PBE predicts that rhombohedral BiFeO3 (space group R3c) has a volume of 12.8 Å³/atom. In experiments on BiFeO3 (R3c), the volume is 12.36 Å³/atom (296 K, diffraction).
PBE predicts that ε-dititanium nitride has a volume of 12.4 Å³/atom. In experiments on it, the volume is 12.37 Å³/atom (diffraction).
PBE gives Er6Mn22Al (space group Fm-3m) a volume of 14.8 Å³/atom.
PET-OMat-S (machine-learned potential) predicts that RuCoTiSi6 (space group I4mm) has a volume of 14.8 Å³/atom.